crystal & space group & system & theory & enthalpy of formation [eV atom⁻¹] & experiment \\
\hline
TlSnF3 & Amm2 & - & r²SCAN+rVV10 & -2.21 & - \\
CsP5 & Imm2 & - & r²SCAN & -0.26 & - \\
Li3Pd4Pb & I4/mmm, tetragonal & - & r²SCAN & -0.43 & - \\
AuAlSe2 & R-3m, rhombohedral & - & r²SCAN+rVV10 & -0.60 & - \\
tantalum phosphide & P-6m2, hexagonal & - & r²SCAN & -1.02 & - \\
orthorhombic tungsten phosphide & - & no spin & r²SCAN & -0.39 & - \\
Zr3C2N & P-3m1 & - & r²SCAN & -1.37 & - \\
Ba2HfPoO6 & Fm-3m, cubic & - & HSE & -2.57 & - \\
manganese selenide & P4/nmm, tetragonal & - & r²SCAN+rVV10 & -0.88 & MnSe (Fm-3m): formation enthalpy = -156 kJ/mol, or -0.811 eV per atom (give or take 0.054, at 298 K, by Knudsen effusion) \\
SnGeCl2F2 & Pc, monoclinic & - & r²SCAN+rVV10 & -1.71 & - \\
MoTeO6 & Pc, monoclinic & - & r²SCAN & -1.49 & - \\
NaPbLaSe3 & Cmcm, orthorhombic & - & HSE & -1.50 & - \\